Simulation summary

| Crystal | Symmetry | Case | Method | Remark | Result | measured |
|---|---|---|---|---|---|---|
| TaN | P-62m | - | r2SCAN | - | a 5.210 Å; unit-cell parameter c 2.913 Å; ρ 14.18 g/cc; mean nearest-neighbour distance 2.085 Å | a = 5.191, c = 2.906 Å (ε, hexagonal), density = 14.1 g/cm³ (hexagonal, directly measured, not X-ray density) |
| Sr2PbO4 | P21/c, no. 14 | - | HSE06 | doubtful: two programs disagree under PBEsol | a 6.222 Å; length of lattice vector b 7.572 Å; unit-cell parameter c 11.18 Å; lattice angle β of the conventional cell 114.2 degrees | - |
| Mg7S5Se2 | R-3m | -2.4% biaxial strain in the (0001) plane | HSE06 | - | a 3.634 Å; unit-cell parameter c 64.67 Å; ρ 3.290 g/cc; mean nearest-neighbour distance 2.592 Å; minimum first-shell distance around Se 2.655 Å; first-shell Se bond distance (max.) 2.655 Å | - |
| Pb5SnZnSe7 | R3m, no. 160 | +1% uniaxial strain along [0001] | r2SCAN | - | a 4.246 Å; unit-cell parameter c 75.20 Å; ρ 7.521 g/cc; mean nearest-neighbour distance 2.905 Å; minimum first-shell distance around Zn 2.650 Å; first-shell Zn bond distance (max.) 3.024 Å | - |
| W2SnS5Te | Cm, no. 8 | - | HSE06+D3 | - | a 17.57 Å; length of lattice vector b 3.313 Å; unit-cell parameter c 7.179 Å; ρ 6.564 g/cc; mean nearest-neighbour distance 2.454 Å; lattice angle β of the conventional cell 110.4 degrees | - |
| Ag3Mn3VS8 | R-3m | -0.75% biaxial strain in the (0001) plane | PBEsol | - | a 6.711 Å; unit-cell parameter c 19.39 Å; ρ 5.240 g/cc; mean nearest-neighbour distance 2.427 Å; minimum first-shell distance around V 2.370 Å; first-shell V bond distance (max.) 2.370 Å | - |
| Ba3Sr5Ti8O24 | P4/mmm, no. 123 | - | r2SCAN | - | a 7.891 Å; unit-cell parameter c 7.889 Å; ρ 5.466 g/cc; mean nearest-neighbour distance 2.126 Å; minimum first-shell distance around Sr 2.746 Å; first-shell Sr bond distance (max.) 2.804 Å | - |
| AlB2-type CrB2 | P6/mmm | - | PBEsol | - | a 2.956 Å; ρ 5.511 g/cc; mean nearest-neighbour distance 1.888 Å; minimum first-shell distance around B 1.707 Å; first-shell B bond distance (max.) 1.707 Å | a = 2.969 Å (hexagonal), density = 5.16 g/cm³ (AlB2 type, X-ray) |
| Cu | Fm-3m | - | r2SCAN | - | a 3.579 Å; ρ 9.210 g/cc; mean nearest-neighbour distance 2.530 Å; shortest Cu–X distance (X any atom) 2.530 Å | a = 3.61 Å (cubic), density = 8940 kg/m³ (annealed) |
| Nb2Co7 | C2/m | at 5 GPa | PBEsol | - | a 4.480 Å; length of lattice vector b 7.905 Å; unit-cell parameter c 6.021 Å; ρ 9.711 g/cc; mean nearest-neighbour distance 2.352 Å; minimum first-shell distance around Nb 2.616 Å | Nb2Co7 (C2/m): a = 4.587, b = 8.151, c = 6.222 Å (synchrotron powder X-ray diffraction, on the paper's own axes) |
| Zr2TiCo2Si3 | Cmc21, no. 36 | - | r2SCAN | - | a 3.755 Å; length of lattice vector b 9.930 Å; unit-cell parameter c 12.68 Å; ρ 6.074 g/cc; mean nearest-neighbour distance 2.418 Å; minimum first-shell distance around Si 2.238 Å | - |
| Sc4RhAu2Ga | R-3m, no. 166 | - | r2SCAN | - | a 4.732 Å; unit-cell parameter c 23.07 Å; ρ 8.312 g/cc; mean nearest-neighbour distance 2.828 Å; minimum first-shell distance around Au 2.826 Å; first-shell Au bond distance (max.) 3.414 Å | - |
| BaSiO3 | P212121 | - | r2SCAN | - | a 4.587 Å; length of lattice vector b 5.617 Å; unit-cell parameter c 12.48 Å; ρ 4.410 g/cc; mean nearest-neighbour distance 1.820 Å; minimum first-shell distance around Ba 2.625 Å | a = 4.58, b = 5.611, c = 12.431 Å (XRD, on the paper's own axes), density = 4.4 g/cm³ (given as specific gravity) |
| PSeF3 | Pmn21, no. 31 | at 8 GPa | HSE06+D3 | - | a 6.003 Å; length of lattice vector b 5.636 Å; unit-cell parameter c 4.313 Å; ρ 3.799 g/cc; mean nearest-neighbour distance 1.625 Å; average distance from the Se site to its first coordination shell 1.990 Å | - |
| Pb2FeTaO6 | P4/mmm, no. 123 | - | r2SCAN | not the ground state | a 3.985 Å; unit-cell parameter c 8.103 Å; ρ 9.645 g/cc; mean nearest-neighbour distance 2.121 Å | - |
| Mn2PtPdNi2 | P4/mmm, no. 123 | at 6 GPa | PBEsol | - | a 2.746 Å; unit-cell parameter c 9.971 Å; ρ 11.68 g/cc; mean nearest-neighbour distance 2.498 Å; minimum first-shell distance around Pd 2.642 Å; first-shell Pd bond distance (max.) 2.746 Å | - |
| C22H14N2O2S | C2/c, no. 15 | +0.8% biaxial strain in the (100) plane | r2SCAN+D3(BJ) | - | a 19.05 Å; length of lattice vector b 11.00 Å; unit-cell parameter c 8.481 Å; ρ 1.444 g/cc; mean nearest-neighbour distance 1.175 Å; minimum first-shell distance around O 1.434 Å | C22H14N2O2S (C2/c): a = 19.249, b = 11.102, c = 8.547 Å (single crystal, 293.1 K, single-crystal X-ray diffraction, on the paper's own axes) |
| Sr3V2Se7 | I4/mmm, no. 139 | at 3 GPa | PBEsol | - | a 4.659 Å; unit-cell parameter c 25.78 Å; ρ 5.446 g/cc; mean nearest-neighbour distance 2.588 Å; minimum first-shell distance around V 2.359 Å; first-shell V bond distance (max.) 2.423 Å | - |
| Zr2ScFe2Cu | I4mm, no. 107 | - | r2SCAN | - | a 4.437 Å; unit-cell parameter c 19.59 Å; ρ 6.936 g/cc; mean nearest-neighbour distance 2.709 Å; minimum first-shell distance around Sc 2.720 Å; first-shell Sc bond distance (max.) 3.484 Å | - |
| CsLiTlBi | R3m | - | r2SCAN | - | a 4.924 Å; unit-cell parameter c 21.59 Å; ρ 6.079 g/cc; mean nearest-neighbour distance 3.199 Å | - |
| In2Sn7 | P-31m, no. 162 | - | r2SCAN | - | a 5.791 Å; unit-cell parameter c 8.449 Å; ρ 7.178 g/cc; mean nearest-neighbour distance 3.333 Å | - |
| NbW3S3Se5 | P3m1, no. 156 | -2% biaxial strain in the (0001) plane | r2SCAN+D3(BJ) | - | a 3.226 Å; unit-cell parameter c 25.57 Å; ρ 8.184 g/cc; mean nearest-neighbour distance 2.481 Å; minimum first-shell distance around Se 2.516 Å; first-shell Se bond distance (max.) 2.525 Å | - |
| Co2C | Pnnm | - | PBEsol | - | a 4.296 Å; length of lattice vector b 4.317 Å; unit-cell parameter c 2.843 Å; ρ 8.179 g/cc; mean nearest-neighbour distance 1.878 Å | a = 4.371, b = 4.447, c = 2.897 Å (diffraction, on the paper's own axes), density = 7.76 g/cm³ |
| Fe8Ag | I4/mmm, no. 139 | -1.2% biaxial strain in the (001) plane | PBEsol | - | a 8.465 Å; unit-cell parameter c 2.948 Å; ρ 8.721 g/cc; mean nearest-neighbour distance 2.401 Å; minimum first-shell distance around Fe 2.309 Å; first-shell Fe bond distance (max.) 2.975 Å | - |
| BeZnTe2 | P-4m2, no. 115 | -0.75% biaxial strain in the (001) plane | PBEsol | - | a 4.088 Å; unit-cell parameter c 5.921 Å; ρ 5.531 g/cc; mean nearest-neighbour distance 2.489 Å; minimum first-shell distance around Be 2.452 Å; first-shell Be bond distance (max.) 2.452 Å | - |
| Ca3ScAu4 | P4/mmm, no. 123 | -4.5% biaxial strain in the (001) plane | r2SCAN | - | a 3.367 Å; unit-cell parameter c 15.15 Å; ρ 9.211 g/cc; mean nearest-neighbour distance 3.000 Å; minimum first-shell distance around Au 2.863 Å; first-shell Au bond distance (max.) 3.180 Å | - |
| Ge7S2SeTe4 | R3m, no. 160 | +1.6% biaxial strain in the (0001) plane | r2SCAN | - | a 4.102 Å; unit-cell parameter c 73.55 Å; ρ 5.402 g/cc; mean nearest-neighbour distance 2.728 Å; minimum first-shell distance around Ge 2.603 Å; first-shell Ge bond distance (max.) 3.258 Å | - |
| Rh2Pd2SbAs | P4mm | -1% uniaxial strain along [110] | r2SCAN | - | a 3.931 Å; unit-cell parameter c 6.411 Å; ρ 10.31 g/cc; mean nearest-neighbour distance 2.475 Å; minimum first-shell distance around Pd 2.455 Å; first-shell Pd bond distance (max.) 2.916 Å | - |
| C10H12P2O4 | P-1, no. 2 | at 2 GPa | r2SCAN+D3(BJ) | - | a 5.262 Å; length of lattice vector b 5.790 Å; ρ 1.666 g/cc; mean nearest-neighbour distance 1.213 Å; minimum first-shell distance around P 1.410 Å; first-shell P bond distance (max.) 1.412 Å | - |
| Hf11Ru | Immm, no. 71 | - | r2SCAN | - | a 4.776 Å; length of lattice vector b 7.398 Å; unit-cell parameter c 14.46 Å; ρ 13.42 g/cc; mean nearest-neighbour distance 2.854 Å; minimum first-shell distance around Ru 2.674 Å | - |
| Cd3Zn5S4Se4 | P3m1 | - | r2SCAN | - | a 4.014 Å; unit-cell parameter c 26.65 Å; ρ 4.948 g/cc; mean nearest-neighbour distance 2.433 Å | - |
| GeSc2S2Te2 | Imm2, no. 44 | +0.75% uniaxial strain along [010] | r2SCAN | - | a 5.488 Å; length of lattice vector b 5.788 Å; unit-cell parameter c 11.16 Å; ρ 4.513 g/cc; mean nearest-neighbour distance 2.577 Å; minimum first-shell distance around Sc 2.516 Å | - |